Computed values

compound; symmetry; system; theory; remark; heat of formation [eV atom⁻¹]; experiment
fluorite-type LaH2; Fm-3m; started as I4/mmm; PET-OMat-S (machine-learned potential); -; -0.7; formation enthalpy -48.3 kcal/mol (298 K)
CuPt-type Ga2AsSb; -; -; DFT-PBE; -; -0.2; -
Mg2PbSbBr3; P4/mmm; -; PBE+D3; doubtful: it includes the strain energy of another functional's geometry; -0.9; -
MoNbWC3; P3m1; -; MACE-MPA-0 (machine-learned potential); -; -0.1; -
trigonal MgCdZn2O4; P3m1; P3m1-type order, 10% pairs of dissimilar atoms; MACE-MPA-0 (machine-learned potential); -; -1.7; -
monoclinic Ge8SSe3Te4; Pm; -; rev-vdW-DF2; -; -0.2; -
trigonal ScAlSb2; P3m1; -; DFT-PBEsol; -; -0.2; -
CsKH2; R-3m; -; PET-OMat-S (machine-learned potential); -; -0.2; -
trigonal Mo2S3Se; P3m1; -; DFT-PBE; doubtful: it includes the strain energy of another functional's geometry; -0.9; -
cubic FePtPd2; Fm-3m; -; MACE-MPA-0 (machine-learned potential); -; 0.0; -
tetragonal Rb2BrCl; P4/mmm; -; optB88-vdW; -; -2.1; -
rhombohedral CsBiO2; R-3m; -; PBE+D3(BJ); -; -1.3; -
trigonal YGa2N3; P-3m1; -; DFT-PBE; -; -0.4; -
trigonal Al3B5Sb8; P3m1; -; r2SCAN+rVV10; doubtful: it includes the strain energy of another functional's geometry; 0.4; -
hexagonal ZrS; P63/mmc; -; DFT (LDA); -; -1.9; -
trigonal AuCrSe2; P-3m1; -; DFT (r2SCAN); doubtful: it includes the strain energy of another functional's geometry; -0.3; -
monoclinic LiAsP3O10H; C2; -; DFT (r2SCAN); doubtful: it includes the strain energy of another functional's geometry; -1.9; -
tetragonal Fe13Mn3; P4/mmm; -; PW91; doubtful: it includes the strain energy of another functional's geometry; 0.0; -
orthorhombic Ta2O5; Cmmm; -; MACE-MPA-0 (machine-learned potential); -; -3.0; Ta2O5 (phase not stated): formation enthalpy -2050 kJ/mol (298 K)
trigonal TaTiSi; P3212; -; DFT (r2SCAN); -; -0.4; -
monoclinic SnGe9; Cm; -; DFT (r2SCAN); doubtful: it includes the strain energy of another functional's geometry; 0.0; -
cubic MnCo2Ge; Fm-3m; -; AM05; doubtful: it includes the strain energy of another functional's geometry; -0.2; formation enthalpy -127 kJ/mol (give or take 0.031, at 298 K, by direct synthesis calorimetry)
tetragonal Zr2Ni2In; P4/mbm; -; DFT-PBEsol; -; -0.6; -
Ge2O3; P21/c; -; MACE-MPA-0 (machine-learned potential); -; -1.5; -